{"compound": "elemental bromine (Br)", "space_group": "C2/m, No. 12", "expt.": "Br (Cmce): volume = 32.99 Å³/atom (170 K, diffraction)", "method": "r2SCAN+D3(BJ)", "volume per atom [A^3/atom]": 33.7}
{"compound": "Ga2SeS", "space_group": "P-3m1", "method": "r2SCAN+D3(BJ)", "volume per atom [A^3/atom]": 23.0}
{"compound": "ordered Cd₀.₁₂₅Zn₀.₈₇₅O", "space_group": "P3m1, No. 156", "system": "-2% (11-20) biaxial strain", "method": "DFT-PBEsol", "volume per atom [A^3/atom]": 12.1}
{"compound": "Ti3Al", "space_group": "P63/mmc", "system": "-2.4% biaxial strain in the (10-10) plane", "expt.": "unstrained Ti3Al (P63/mmc): volume = 16.72 Å³/atom (300 K, diffraction)", "method": "DFT-HSE06", "volume per atom [A^3/atom]": 16.0}
{"compound": "intermetallic BaSr₂Ca₃", "space_group": "P4/mmm, No. 123", "system": "+1% (100) biaxial strain", "method": "DFT-HSE06", "volume per atom [A^3/atom]": 52.4}
{"compound": "ordered Zr₀.₇₅Ti₀.₂₅O₂", "space_group": "P-43m, No. 215", "system": "+1.2% (001) biaxial strain", "method": "rigid-ion Morse (force field)", "volume per atom [A^3/atom]": 11.3}
{"compound": "W2VS4Se2", "space_group": "P3m1", "system": "no spin", "method": "rev-vdW-DF2", "volume per atom [A^3/atom]": 19.1}
{"compound": "BaFeCoO6", "space_group": "P312", "system": "at 1.5 GPa", "method": "DFT-PBEsol", "volume per atom [A^3/atom]": 12.9}
{"compound": "intermetallic Nb₄Co₃Ni₃Ga₂", "space_group": "Pm, No. 6", "method": "DFT-HSE06", "volume per atom [A^3/atom]": 13.0}
{"compound": "intermetallic RuIr₃", "space_group": "Pm-3m, No. 221", "method": "DFT-PBEsol", "volume per atom [A^3/atom]": 13.9}
{"compound": "barium strontium iron selenide (Ba₃SrFe₂Se₉)", "space_group": "P3m1, No. 156", "system": "under an applied pressure of 6 GPa", "method": "PET-OMat-S (machine-learned potential)", "remark": "not the ground state", "volume per atom [A^3/atom]": 24.4}
{"compound": "C₄H₅NO₄S", "space_group": "P-1, No. 2", "system": "+4.5% (001) biaxial strain", "expt.": "unstrained C4H5NO4S (P-1): volume = 10.29 Å³/atom (150 K, diffraction)", "method": "HSE06+D3", "volume per atom [A^3/atom]": 10.6}
{"compound": "carbon bisulfide (CS₂)", "space_group": "C2/c, No. 15", "method": "r2SCAN+D3(BJ)", "volume per atom [A^3/atom]": 26.5}
{"compound": "strontium digallide (SrGa₂)", "space_group": "P6/mmm, No. 191", "system": "uniaxial strain ε = +3% along [1-100]", "method": "LAK", "volume per atom [A^3/atom]": 27.2}
{"compound": "Ca3SiO", "space_group": "Imma", "system": "-1% uniaxial strain along [100]", "expt.": "unstrained Ca3SiO (Pnma): volume = 20.98 Å³/atom (diffraction)", "method": "DFT-HSE06", "volume per atom [A^3/atom]": 20.8}
{"compound": "copper cadmium indium selenide (CuCd₂InSe₄)", "space_group": "I-42m, No. 121", "method": "DFT-HSE06", "volume per atom [A^3/atom]": 26.9}
{"compound": "Zn₅MgSe₄Te₂", "space_group": "P31m, No. 157", "method": "DFT-r2SCAN", "volume per atom [A^3/atom]": 25.2}
{"compound": "CaLaIn4", "space_group": "F-43m", "method": "DFT-r2SCAN", "volume per atom [A^3/atom]": 27.1}
{"compound": "holmium manganese chromium selenide (Ho₃MnCrSe₇)", "space_group": "P6₃, No. 173", "method": "DFT-PBE", "volume per atom [A^3/atom]": 23.7}
{"compound": "manganese gallium germanide (Mn₄GaGe₃)", "space_group": "R3, No. 146", "system": "+1.2% (10-10) biaxial strain", "method": "DFT-PBEsol", "volume per atom [A^3/atom]": 13.0}
{"compound": "cadmium zinc gallium nitride (Cd₄ZnGaN₂)", "space_group": "P-6m2, No. 187", "method": "DFT-PBEsol", "volume per atom [A^3/atom]": 16.6}
{"compound": "CuNi2InSb", "space_group": "P3m1", "method": "mBEEF", "volume per atom [A^3/atom]": 15.6}
{"compound": "intermetallic MoAl₅", "space_group": "R32, No. 155", "expt.": "MoAl5 (R-3c): volume = 15.47 Å³/atom (diffraction)", "method": "DFT-r2SCAN", "volume per atom [A^3/atom]": 15.1}
{"compound": "strontium copper antimonide (Sr₂CuSb)", "space_group": "Fm-3m, No. 225", "method": "DFT-PBEsol", "volume per atom [A^3/atom]": 28.6}
{"compound": "C₄H₄N₆S₂", "space_group": "C2/c, No. 15", "system": "under an applied pressure of 4 GPa", "expt.": "C4H4N6S2 (C2/c) at ambient pressure: volume = 11.82 Å³/atom (293 K, diffraction)", "method": "r2SCAN+rVV10", "volume per atom [A^3/atom]": 9.6}
{"compound": "intermetallic FeNiSn", "space_group": "F-43m, No. 216", "method": "MS-PBEl", "volume per atom [A^3/atom]": 16.3}
{"compound": "Bi9Se4S2", "space_group": "P-1", "method": "PET-OMAD-S (machine-learned potential)", "volume per atom [A^3/atom]": 28.4}
{"compound": "PtVSe₂Te₂", "space_group": "P-6m2, No. 187", "method": "rev-vdW-DF2", "volume per atom [A^3/atom]": 23.0}
{"compound": "Mg3Nb6O11", "space_group": "P-3m1", "expt.": "volume = 11.80 Å³/atom (diffraction)", "method": "MACE-MPA-0 (machine-learned potential)", "volume per atom [A^3/atom]": 12.3}
{"compound": "α-AuTi", "system": "uniaxial strain ε = +0.8% along [001]", "expt.": "unstrained AuTi (Pm-3m): volume = 17.23 Å³/atom (diffraction)", "method": "DFT-r2SCAN", "volume per atom [A^3/atom]": 16.9}
{"compound": "AlIn₅P₄As₂", "space_group": "P3m1, No. 156", "method": "DFT-r2SCAN", "volume per atom [A^3/atom]": 25.7}
{"compound": "intermetallic Ti₃IrCu₂Al₃", "space_group": "P-62m, No. 189", "system": "under an applied pressure of 12 GPa", "method": "DFT-PBEsol", "volume per atom [A^3/atom]": 13.9}